With vdW-DF-cx, we obtain for T′-La2PdO4 (I4/mmm, No. 139) a volume of 14 Å3/atom. Experiment gives it a volume of 14.82 Å³/atom (diffraction).

Calculations on B1 potassium iodide (under an applied pressure of 2 GPa) with PET-MAD-S 1.6 (machine-learned potential) yield a volume of 39 Å3/atom. In the lab, KI (Fm-3m) at ambient pressure shows a volume of 44.09 Å³/atom (diffraction).

Calculations on tantalum arsenide (I41md, No. 109) (under biaxial strain of +1.5% in the (110) plane) with r2SCAN yield a volume of 18 Å3/atom.

With RPBE, we obtain for ScInN2 (P3m1, No. 156) a volume of 16 Å3/atom.